{"formula": "MgBeSi2N4", "sg": "Pc", "xc": "DFT-r2SCAN", "V/N [Å^3/atom]": 9.5}
{"formula": "Ca2Zn2HfN4", "sg": "C2/m", "xc": "DFT-r2SCAN", "V/N [Å^3/atom]": 13.7}
{"formula": "EuRh2Sb", "sg": "Cmcm", "xc": "the Hubbard-I limit (on PBEsol, with multiplets scaled to measurement)", "f-ion valence in the Hubbard-I approximation": 3, "valence-band-to-f charge-transfer energy in the Hubbard-I approximation [eV]": 0.1}
{"formula": "Na2AgAs", "sg": "Cmcm", "xc": "DFT-HSE06", "calculated bandgap [eV]": 1.25}
{"formula": "RbV2NS2", "sg": "P4/mmm", "xc": "r2SCAN+rVV10", "V/N [Å^3/atom]": 18.1}
{"formula": "Gd2Mg8Bi7", "sg": "R-3m", "xc": "r2SCAN+rVV10", "ΔH_f [eV atom⁻¹]": -0.48}
{"formula": "CsLuCuSe3", "sg": "Cmcm", "xc": "r2SCAN+rVV10", "remark": "the magnetic order is undecided", "magnetization M [μ_B/atom]": 0.06}
{"formula": "Li3Fe2Cr2O8", "sg": "C2/m", "xc": "a test of r2SCAN+U's magnetic order (no splitting calculated)", "average altermagnetic spin splitting (HSE06) [eV]": 0.000}
{"formula": "La6Co5TeO18", "sg": "P2_1/c", "xc": "r2SCAN+U", "remark": "the magnetic order is undecided", "magnetization M [μ_B/atom]": 0.30}
{"formula": "C2O2S3", "sg": "P2_1", "xc": "r2SCAN+D4", "density [g/cm³]": 1.98, "energy relative to competing phases [meV per atom]": 247}
{"formula": "K2SeO3", "sg": "P-3m1", "xc": "DFT-PBE", "calculated bandgap [eV]": 4.34}
{"formula": "Li2PdF6", "sg": "P4_2/mnm", "xc": "DFT-HSE06", "calculated smallest valence-to-conduction band separation at the same k-point [eV]": 4.29}